Simulation summary

## Sn2SbPCl2, atomically thin sheet
r2SCAN+SOC results
remark: doubtful
electron affinity (EA): 4.28 eV

## zinc blende cobalt mononitride, uniaxially strained by -3.6% along [111], zero transverse strain
GGA-PBE results
DOS near EF (about ±0.2 eV): 0.712 states/eV per atom
average band velocity magnitude at EF: 4.973 10⁵ m/s
ΔE vs. the undeformed cell: 13.49 meV atom⁻¹
longitudinal stress in uniaxial tension (+) or compression (−): -12.95 GPa

## Sn2F3I [Cmcm], +0.5% uniaxial strain along [100]
GGA-PBEsol results
calculated minimum direct energy gap: 2.385 eV

## Hf2Si2SeS [P4mm], +0.5% uniaxial strain along [001]
MACE-MPA-0 (machine-learned potential) results
lowest optical-branch frequency at the BZ center (negative for an imaginary mode): 91.79 cm⁻¹

## Y2HfZrO7 [Cm], keeping the Y2HfGeO7 lattice
GGA-PBE results
remark: doubtful
reciprocal of the direction-averaged inverse hole effective mass: 1.862 m_0

## RuPtRh2Al8 [C2/m]
PET-OMat-S (machine-learned potential) results
remark: without LO-TO splitting
highest Γ-point phonon frequency: 390 cm⁻¹

## PdAu7 [Fm-3m]
r²SCAN results
average volume per atom: 17.2 Å³ per atom

## cubic PbTiO3 [Pm-3m], started as Pmmm
GGA-PBE results
energy relative to the P4mm phase: 43.82 meV atom⁻¹

## NaCuSe [P4/nmm], +2% axial strain in the [110] direction
LDA results
remark: doubtful: so small a gap may close between the k-points
calculated VBM–CBM gap: 0.07 eV

## ScIn2GaN4 [P3m1]
GGA-PBEsol results
remark: without LO-TO splitting
highest Γ-point phonon frequency: 651 cm⁻¹

## SnGeSeTe [Cm]
GGA-PBEsol results
average volume per atom: 26.2 Å³ per atom

## Mg5Zn3O8 [R3m], -1.5% (0001) biaxial strain
GGA-PBEsol results
ΔE vs. the undeformed cell: 4.989 meV atom⁻¹
average in-plane stress (σxx + σyy)/2 (tensile > 0): -5.769 GPa

## W3Mo5 [C2]
GGA-PBEsol results
DOS near EF (about ±0.2 eV): 0.568 states/eV per atom

## ScBiSe2Te, atomically thin sheet
PET-OMat-S (machine-learned potential) results
lowest optical-branch frequency at the BZ center (negative for an imaginary mode): 47.36 cm⁻¹

## HfSnO4 [Cmmm], -0.5% axial strain in the [010] direction
GGA-PBE results
a: 6.844 Å
cell length b: 6.863 Å
c-axis lattice parameter: 3.228 Å
calculated density: 7.912 g/cm^3
⟨dNN⟩: 2.091 Å
shortest O–X distance (X in the first shell): 2.088 Å

## MnTlF5 [Pnma]
PBE+U results
magnetization M: 0.00 Bohr magnetons per atom

## Sr2RuTaO6 [P4/mmm]
GGA-PBE results
DOS near EF (about ±0.2 eV): 0.295 states/eV per atom
maximum local spin moment: 0.664 μB

## Ag3CuIn4 [Pmm2]
LAK results
remark: doubtful: it includes the strain energy of another functional's geometry
enthalpy of formation: 0.11 eV/atom

## Hg2AsI [P3m1]
PW91 results
average volume per atom: 31.2 Å³ per atom

## SrCaNCl [R3m]
GGA-PBEsol results
electron band mass: 0.61 m_0

## Fe3Ni2 [C2/m], -2.25% axial strain in the [001] direction
MEAM (force field) results
ΔE vs. the undeformed cell: 5.443 meV atom⁻¹
longitudinal stress in uniaxial tension (+) or compression (−): -6.840 GPa

## WMoS2Se2 [P3m1], -1.2% (0001) biaxial strain
PBE+D3(BJ) results
strain component in the direction normal to (0001): 0.442 %

## GeBi2Te4, atomically thin sheet, uniaxial ε = -1% along the shortest lattice translation
PBE0@PBE results
calculated VBM–CBM gap: 1.36 eV

## 4H-SiC [P63mc]
r²SCAN results
average volume per atom: 10.3 Å³ per atom
experiment: SiC (R3m): volume = 10.35 Å³/atom (diffraction)

## monoclinic gallia
PET-OMat-S (machine-learned potential) results
average volume per atom: 11.0 Å³ per atom
experiment: volume = 10.44 Å³/atom (273 K, diffraction)

## rhombohedral BaTiO3 [R3m]
CHGNet 0.3.0+D3(BJ) (machine-learned potential) results
remark: without LO-TO splitting
highest Γ-point phonon frequency: 536 cm⁻¹
experiment: highest zone-centre phonon = 522 cm⁻¹ (single crystal, Raman scattering)

## Tl3SbBr6 [Fm-3m], under 6 GPa pressure
PET-OMat-S (machine-learned potential) results
average volume per atom: 33.0 Å³ per atom

## CaCd2P2 [P-3m1], -0.8% axial strain in the [11-20] direction
HSE06@PBE results
calculated minimum direct energy gap: 1.673 eV
experiment: unstrained CaCd2P2 (P-3m1): band gap = 1.58 eV (powder, photoluminescence)

## ScIrCo [Pnma]
GGA-PBE results
enthalpy of formation: -0.42 eV/atom

## Pb2InAsO6 [P4/mmm]
MACE-MPA-0 (machine-learned potential) results
enthalpy of formation: -1.26 eV/atom

## CdHfSi2O7 [C2]
SevenNet-0 (machine-learned potential) results
average volume per atom: 12.6 Å³ per atom

## ZrWZn6 [P4/mmm]
LDA results
DOS near EF (about ±0.2 eV): 0.299 states/eV per atom